Compound  Space group  Case  Functional  Remark  Result  experiment
Sc2InN3  C2/m  -  LDA  -  calculated minimum direct band gap 1.230 eV  -
L10 CuNi  -  +3% uniaxial strain along [100]  PBE  without LO-TO splitting  highest phonon wavenumber at q = 0 (without LO–TO splitting) 270 cm^-1  -
BC8 silicon  -  -1.5% biaxial strain in the (001) plane  PET-MAD-S 1.6 (machine-learned potential)  -  cell volume per atom 18.0 Å^3/atom  unstrained Si (Ia-3): volume = 18.26 Å³/atom (diffraction)
Zn2SeTe  -  freestanding sheet  PBE  -  DOS within ~0.2 eV of EF 0.274 states/eV per atom  -
CrNiSTe  P3m1  -  SevenNet-l3i5 (machine-learned potential)  doubtful: it relaxed to a cell whose proportions differ from the given one's by over 8%  cell volume per atom 17.6 Å^3/atom  -
HfTiVN3  P3m1  -1.6% biaxial strain in the (10-10) plane  MS2  -  DOS within ~0.2 eV of EF 0.479 states/eV per atom  -
GeBi2Te4  I-4m2  -  PBEsol  doubtful: it includes the strain energy of another functional's geometry  E_f -0.03 eV/atom  GeBi2Te4 (R-3m): formation enthalpy = -0.2218 eV/atom (298 K, EMF)
CaSnO2  P4mm  -  rVV10  -  CBM effective mass 0.41 m0  -
MnP-type nickel monosilicide  Pnma  -1% uniaxial strain along [010]  AM05  -  DOS within ~0.2 eV of EF 0.244 states/eV per atom; E_strained − E_unstrained 0.228 meV atom⁻¹; uniaxial stress (tension positive) -0.762 GPa  -
CdZnSSe  Pmm2  +1.6% biaxial strain in the (001) plane  HSE06@PBE  -  calculated minimum direct band gap 1.767 eV  Cd0.5Zn0.5S0.5Se0.5 (wurtzite, P63mc): band gap = 2.43 eV (film, 300 K, optical transmission)
TaVNb2S8  -  freestanding sheet, +1.2% biaxial strain in its plane  CHGNet 0.3.0 (machine-learned potential)  -  E_strained − E_unstrained 1.616 meV atom⁻¹; avg. in-plane σ2D (tension > 0) 0.640 N/m  -
GaBBi2  P3m1  -  PBE  -  cell volume per atom 26.9 Å^3/atom  -
dicalcium germanide (Ca2Ge)  P63/mmc  -  PBEsol  -  DOS within ~0.2 eV of EF 0.087 states/eV per atom  -
WTi2SnS8  C2/m  -2% uniaxial strain along [001]  vdW-DF-cx  -  DOS within ~0.4 eV of EF 0.384 states/eV per atom  -
Cd5Se4Te  I-4m2  -  LDA  -  compression modulus 62 GPa  -
vacancy-ordered double perovskite rubidium hexachlorotellurate  Fm-3m  -2.4% biaxial strain in the (001) plane  PET-MAD-S 1.6 (machine-learned potential)  -  E_strained − E_unstrained 2.821 meV atom⁻¹; average in-plane stress (tensile positive) -0.669 GPa  -
YScSi2O7  C2/m  C2 order with 67% unlike pairs  r2SCAN  -  cell volume per atom 12.2 Å^3/atom  -
Y2CoAl8  P4/mmm  at 15 GPa  rSCAN  -  DOS within ~0.4 eV of EF 0.269 states/eV per atom  -
Ga5P3As2  Cm  -  PET-OMat-S (machine-learned potential)  -  lowest optical-branch frequency at the BZ center (negative for an imaginary mode) 67.49 cm^-1  -
Cd3BiSbAs2  P-6m2  -  r2SCAN  -  E_f 0.14 eV/atom  -
In8N7As  Cm  -1% biaxial strain in the (100) plane  PBE  -  calculated band gap 0.00 eV  -
YAl3O6  R3  -  MACE-MPA-0 (machine-learned potential)  -  cell volume per atom 9.9 Å^3/atom  -
silica (SiO2)  P6222  at 2.5 GPa  PBE  doubtful  harmonic mean of the directional hole effective masses 2.754 m0  -
Ti2CSi  Pmmn  -  PBE  -  DOS within ~0.2 eV of EF 0.400 states/eV per atom  -
SrC2N2Se2  C2/c  -  PBEsol  -  E_f -0.30 eV/atom  -
Sb2Sr2MgFe2O8  I4/mmm  -  optB88-vdW  doubtful: it includes the strain energy of another functional's geometry  E_f -2.03 eV/atom  -
GaAl2As3  P3m1  +0.5% biaxial strain in the (0001) plane  SevenNet-0 (machine-learned potential)  -  cell volume per atom 23.7 Å^3/atom  -
GeSiO4  Cmmm  -  PBEsol  -  distance from oxygen to the furthest atom in its first coordination sphere 1.925 Å  -
MnFe2PdNi8  P4mm  +0.75% uniaxial strain along [001]  PBE  -  average Poisson strain -0.268 %  -
rock-salt scandium nitride  -  at 20 GPa  PET-OMAD-S (machine-learned potential)  -  cell volume per atom 10.2 Å^3/atom  ScN (Fm-3m) at ambient pressure: volume = 10.94 Å³/atom (diffraction)
3R-molybdenum disulphide  R3m  -  rev-vdW-DF2  -  CBM effective mass 0.65 m0  MoS2 (P63/mmc): electron mass = 0.85 m_e (approximate, electron-doped surface layer, density of order 1e13 cm-2, ARPES)
wurtzite zinc selenide  P63mc  -  HSE06@PBE  -  calculated minimum direct band gap 2.402 eV  band gap = 2.83 eV (wurtzite, 300 K, direct)